Computed values

Ti<sub>2</sub>LaKO<sub>6</sub> [#8], neutral missing titanium atom (site 1 of 2), 30-atom cell; LDA; net spin magnetisation per cell: 3.999 μ_B; highest spin moment of any atom: 0.610 μ_B
cubic LuH<sub>2</sub>, neutral missing lutetium atom, 24-atom cell, H-rich; optB88-vdW; ΔE<sub>f</sub>: 0.96 eV
ordered Zr<sub>0.75</sub>Ti<sub>0.25</sub>N [#221], neutral missing zirconium atom, 32-atom cell; rVV10; density of states within about 0.4 eV of the Fermi energy: 0.389 states/eV per atom
hexagonal BiNa<sub>3</sub>(0001) surface [#194], 9.6 Å film; r²SCAN; surface formation energy: 0.28 J/m^2
orthorhombic GeS; GLLB-SC (remark: doubtful); harmonic mean of the directional hole effective masses: 0.580 mₑ; vs measured: hole mass 1.59 m_e (orthorhombic layered, along b, 77 K, ARPES)
AlTaN2O [Cc], (010) surface, 6.1 Å film; PBE; surface formation energy: 1.53 J/m^2
Ni2SSe [P4mm], sheet, 3 layers; rev-vdW-DF2; mean distance to the closest neighbouring atom: 2.238 Å; thickness between the outermost atoms: 12.26 Å; mean spacing of neighbouring layers: 4.860 Å
Zn<sub>3</sub>Cd<sub>2</sub>S<sub>3</sub>Te<sub>2</sub> [#160], neutral missing tellurium atom (site 2 of 2), 30-atom cell; r²SCAN; avg. 1NN radial relaxation around the defect (+ outward, − inward): -0.214 Å; max. displacement of host atoms: 0.975 Å
Zn<sub>8</sub>AuAg<sub>7</sub> [#221]; PBE; average volume per atom: 16.1 A^3/atom
hexagonal close-packed Sr(10-10) surface, 7.2 Å film; PBE; WF: 2.51 eV; vs measured: Sr (Fm-3m): work function 2.74 eV (approximate, photoelectric threshold)
Ba4Ti2PtO10 [Cmce], neutral H interstitial, 34-atom cell, from the pure elements; r²SCAN (remark: doubtful: it includes the strain energy of another functional's geometry); ΔE<sub>f</sub>: 0.77 eV
2H-SiC(10-10) surface, 8.0 Å film, hydrogen-capped; rSCAN (remark: doubtful: it includes the strain energy of another functional's geometry); surface energy referenced to the bulk and molecular H<sub>2</sub>: -0.041 J/m^2
chalcopyrite SnCdP<sub>2</sub> [#122]; PET-OMAD-S (machine-learned potential); average volume per atom: 25.0 A^3/atom
ordered AlSe<sub>0.5</sub>S<sub>0.5</sub>(100) surface [#31], 5.6 Å film; LDA; calculated band gap E<sub>g</sub>: 0.54 eV
NbSiC<sub>2</sub> [#6]; PBEsol; density of states within about 0.4 eV of the Fermi energy: 0.313 states/eV per atom
Cu<sub>2</sub>SrS<sub>2</sub> [#139], nitrogen substituting for sulfur, 1 in 10; SevenNet-l3i5 (machine-learned potential); energy of substitution: 2.57 eV